- MgZr<sub>2</sub>Nb<sub>2</sub>Al<sub>5</sub> (space group R-3m, no. 166): r²SCAN mean atomic volume 17.8 Å^3/atom
- KLaTeO<sub>5</sub> (space group Pnma, no. 62): r²SCAN mean atomic volume 13.9 Å^3/atom
- Li<sub>7</sub>Hf<sub>14</sub>N<sub>18</sub> (space group C2/m, no. 12): r²SCAN mean atomic volume 10.8 Å^3/atom
- Ga<sub>2</sub>GeSe<sub>4</sub> (space group P-3m1, no. 164): r2SCAN+D4 mean atomic volume 24.8 Å^3/atom
- Cu<sub>3</sub>Re<sub>2</sub>O<sub>9</sub> (space group P-1, no. 2): r²SCAN mean atomic volume 14.4 Å^3/atom
- La2Ru3Al (space group R-3m): revTPSS mean atomic volume 18.6 Å^3/atom
- MgAl<sub>2</sub>Te<sub>4</sub> (space group P-3m1, no. 164): r²SCAN mean atomic volume 31.9 Å^3/atom
- CoO(OH) (cobalt(III) oxide hydroxide) (space group P6<sub>3</sub>mc, no. 186), nonmagnetic calculation: r2SCAN+rVV10 mean atomic volume 7.6 Å^3/atom [lab value: CoO(OH) (P63/mmc): volume = 7.77 Å³/atom (diffraction)]
- BaCu2S2 (space group Pnma): r²SCAN mean atomic volume 19.3 Å^3/atom [lab value: volume = 19.51 Å³/atom (diffraction)]
- In<sub>2</sub>(CN<sub>2</sub>)<sub>3</sub> (space group P321, no. 150): r2SCAN+rVV10 mean atomic volume 13.8 Å^3/atom
- YMg<sub>2</sub>SbN<sub>4</sub> (space group P2/c, no. 13): r2SCAN+rVV10 mean atomic volume 11.6 Å^3/atom
- CaThGe<sub>3</sub>O<sub>9</sub> (space group R-3, no. 148): r²SCAN mean atomic volume 11.8 Å^3/atom
- Pb<sub>2</sub>InTe<sub>2</sub>Br (space group Cmcm, no. 63): r2SCAN+rVV10 mean atomic volume 33.0 Å^3/atom
- ordered Hf<sub>0.5</sub>Ti<sub>0.5</sub>N (space group P6<sub>3</sub>/mmc, no. 194): r²SCAN mean atomic volume 10.7 Å^3/atom
- ordered Ge<sub>0.875</sub>Si<sub>0.125</sub>O<sub>2</sub> (space group P2, no. 3): r²SCAN mean atomic volume 14.6 Å^3/atom
- Mg<sub>3</sub>Ru<sub>2</sub> (space group P4/mbm, no. 127): r²SCAN mean atomic volume 17.2 Å^3/atom [lab value: Mg3Ru2 (P4132): volume = 16.68 Å³/atom (293 K, diffraction)]
- TlBaCaY(C<sub>2</sub>O<sub>4</sub>)<sub>4</sub>·8H<sub>2</sub>O (space group I-4, no. 82): r2SCAN+rVV10 mean atomic volume 11.2 Å^3/atom
- KErTe<sub>2</sub> (space group R-3m, no. 166): r2SCAN+rVV10 mean atomic volume 34.2 Å^3/atom [lab value: volume = 34.06 Å³/atom (diffraction)]
- GdAg<sub>16</sub>In<sub>15</sub>Se<sub>16</sub>S<sub>16</sub> (space group P2, no. 3): r2SCAN+rVV10 mean atomic volume 25.9 Å^3/atom
- ScW<sub>2</sub>B<sub>4</sub> (space group Immm, no. 71): r²SCAN mean atomic volume 10.0 Å^3/atom
- CaCoSi<sub>2</sub> (space group R-3m, no. 166): r²SCAN mean atomic volume 17.1 Å^3/atom
- MgPdTeO<sub>6</sub> (space group P312, no. 149): HSE mean atomic volume 11.2 Å^3/atom
- Na<sub>2</sub>V<sub>2</sub>As<sub>2</sub>O (space group I4/mmm, no. 139): r²SCAN mean atomic volume 17.2 Å^3/atom
- ordered InTe<sub>0.75</sub>Se<sub>0.25</sub> (space group P2/c, no. 13): r2SCAN+rVV10 mean atomic volume 28.4 Å^3/atom
- Sr<sub>2</sub>VSbO<sub>6</sub> (space group Cmc2<sub>1</sub>, no. 36): r²SCAN mean atomic volume 16.7 Å^3/atom
- Mo<sub>15</sub>Se<sub>19</sub> (space group P6<sub>3</sub>/m, no. 176): r²SCAN mean atomic volume 23.3 Å^3/atom [lab value: Mo15Se19 (R-3c): volume = 22.53 Å³/atom (diffraction)]
- Li<sub>59</sub>AuNb<sub>12</sub>O<sub>60</sub> (space group P2/m, no. 10): r²SCAN mean atomic volume 9.8 Å^3/atom
- Sr<sub>2</sub>PtBON (space group P4/nmm, no. 129): r2SCAN+rVV10 mean atomic volume 15.6 Å^3/atom
- Ca4NiGe3 (space group C2/m): r²SCAN mean atomic volume 24.4 Å^3/atom
- Pb<sub>3</sub>Bi<sub>4</sub>Te<sub>6</sub> (space group R-3m, no. 166): r2SCAN+rVV10 mean atomic volume 34.6 Å^3/atom
- CuV<sub>2</sub>O<sub>6</sub> (copper(II) metavanadate) (space group Pbam, no. 55): r2SCAN+U+rVV10 mean atomic volume 12.5 Å^3/atom
- AgAuSc<sub>2</sub>O<sub>4</sub> (space group R-3m, no. 166): r2SCAN+rVV10 mean atomic volume 13.6 Å^3/atom